| Crystal | Space group | Case | Method | Remark | Result | expt. |
|---|---|---|---|---|---|---|
| Y2Rh2Au(100) surface | No. 127 | slab thickness = 3.6 Å | HSE | - | calculated band gap 0.0 eV | - |
| La3IrNi2Zn3 | No. 189 | - | SevenNet-0 (machine-learned potential) | - | single-crystal elastic constant C44 24.33 GPa; isotropic Poisson ratio (VRH) 0.392; polycrystalline P-wave velocity 3.494 km s⁻¹; isotropic aggregate V_S 1.472 km s⁻¹; Debye temperature from elastic constants 182.1 K | - |
| Ga4Se3S2 | No. 12 | - | r²SCAN | - | mass per unit volume 5.278 g/cm^3; average nearest-neighbor distance 2.510 Å; a 12.53 Å; b lattice parameter 3.690 Å; unit-cell edge length c 9.173 Å; lattice angle β of the conventional cell 120.6 ° | - |
| ordered Ga0.5Al0.5As0.5Sb0.5 | No. 160 | - | HSE03 | - | calculated direct band gap 0.312 eV; harmonic average of the effective mass of holes over crystal directions 0.143 m₀ | - |
| MgBeSi2AsP3 | No. 1 | - | HSE03 | - | mean atomic volume 19 Å^3/atom | - |
| YCu3O4 | No. 223 | neutral vacancy on the Cu sublattice, supercell of 32 atoms | PBEsol+DMFT | - | maximum long-time d-shell magnetic moment in the paramagnetic phase 0.376 μ_B; largest instantaneous d-shell moment m_inst 0.943 μ_B | - |
| Ti5TaAl2C4 | No. 164 | - | r2SCAN+SOC | - | near-Fermi-level density of states (DOS, window half-width ≈ 0.4 eV) 0.327 states/eV per atom | - |
| palmierite-type Ba3Nb2O8 | R-3m | Lu substituting for Ba (6-fold site), 1 in 12 | HSE | doubtful: it includes the strain energy of another functional's geometry | ΔE_sub 2.2 eV | - |
| NbMoCo4(10-10) surface | No. 164 | slab thickness = 8.1 Å | HSEsol | doubtful: it includes the strain energy of another functional's geometry | surface energy σ 2.8 J/m2 | - |
| InGaB2N4 | I-42m | neutral In vacancy, 32-atom cell, from the pure elements | GGA-PBEsol | doubtful: the cell isn't fully relaxed | ΔE_f 3.3 eV | - |
| FrRb2TaTe4 | No. 121 | - | HSE | - | heat of formation -0.9 eV per atom | - |
| CsC | Pnma | (010) surface, 9.8 Å film | PET-MAD-S 1.6+D3(BJ) (machine-learned potential) | doubtful: the cells may differ in a second way, such as a distortion that only some of them made, so their differences needn't come from the stated change | surface energy σ 0.3 J/m2 | - |
| ordered ScAgHf0.5Zr0.5S4 | No. 12 | - | SCAN | - | calculated band gap 0.9 eV | - |
| YNi4In | No. 216 | neutral vacancy on the In sublattice, supercell of 24 atoms | HISS | - | near-Fermi-level density of states (DOS, window half-width ≈ 0.4 eV) 0.476 states/eV per atom | - |
| Sr2CuGaO3S | No. 129 | - | r²SCAN | - | a 3.858 Å; unit-cell edge length c 15.75 Å | a = 3.864 Å (powder XRD) |
| Cs2PoAt6(111) surface | No. 225 | slab thickness = 13.8 Å | GGA-PBEsol | - | surface energy σ 0.1 J/m2 | - |
| BeHg2Te3(100) surface | No. 36 | slab thickness = 19.6 Å | DFT-LDA | doubtful: it includes the strain energy of another functional's geometry | surface energy σ 0.3 J/m2 | - |
| AgCd2GaSe4(010) surface | No. 8 | slab thickness = 10.4 Å | r2SCAN+D4 | - | VBM depth below vacuum 5.6 eV | - |
| Fe2Ni5(110) surface | No. 15 | slab thickness = 8.0 Å | GGA-PBEsol | - | near-Fermi-level density of states (DOS, window half-width ≈ 0.2 eV) 1.014 states/eV per atom; spin polarization P close to the Fermi level -64.97 %; maximum local spin moment 2.857 μ_B | - |
| Ti2Rh | No. 139 | Ta at the Ti position, 1 of 18 replaced | r²SCAN | - | ΔE_sub 0.4 eV | - |
| ScAlGe | - | (100)-cut slab, about 8 Å thick, orientation given in the ordered crystal's axes, with thallium in place of the outermost aluminum | r²SCAN | - | near-Fermi-level density of states (DOS, window half-width ≈ 0.2 eV) 0.511 states/eV per atom | - |
| Sb3GaSe6 | Cmc21 | As substituting for Se (site 1 of 4), 1 in 24 | rVV10 | - | a 11.66 Å; b lattice parameter 14.37 Å; unit-cell edge length c 6.823 Å; mean shortest interatomic distance from the doping site 2.499 Å; atomic volume change ΔΩ/Ω_0 1.752 % | - |
| Li2AgBiCl6 | No. 146 | Ti at the Bi position, 1 of 4 replaced | HSE | - | net spin magnetisation per cell 1 μ_B; maximum local spin moment 0.900 μ_B | - |
| PtNi3Si5 | No. 156 | Co at the Ni position (next to 1 Pt and 7 Si), 1 of 12 replaced | GGA-PBEsol | - | ΔE_sub -0.2 eV | - |
| MnCo3Ga2 | No. 65 | - | r²SCAN | doubtful | bulk modulus K 168 GPa | - |
| Zr6N6Te2S | No. 162 | - | r²SCAN | - | mean atomic volume 16 Å^3/atom | - |
| BaLaNO | Pca21 | (100) surface, 11.1 Å film | MS1 | - | VBM depth below vacuum 1.9 eV | - |
| indium orthovanadate-V | - | Ni at the vanadium position, 1 of 4 replaced | r2SCAN+rVV10 | - | net spin magnetisation per cell 1 μ_B; maximum local spin moment 0.339 μ_B | - |
| Y2RuIn3 | P63/mmc | (10-10) surface, 5.0 Å film | HSE | - | calculated band gap 0.0 eV | - |
| LiYS2(001) surface | No. 141 | slab thickness = 11.0 Å | r2SCAN+rVV10 | - | CBM depth below vacuum 3.0 eV | - |
| ordered Ba0.5Ca0.5Au5 | No. 47 | - | r2SCAN+D3(BJ)+SOC | - | near-Fermi-level density of states (DOS, window half-width ≈ 0.4 eV) 0.350 states/eV per atom | - |
| BaSr2CrF8 | No. 2 | - | GGA-PBEsol | - | bulk modulus K 46 GPa | - |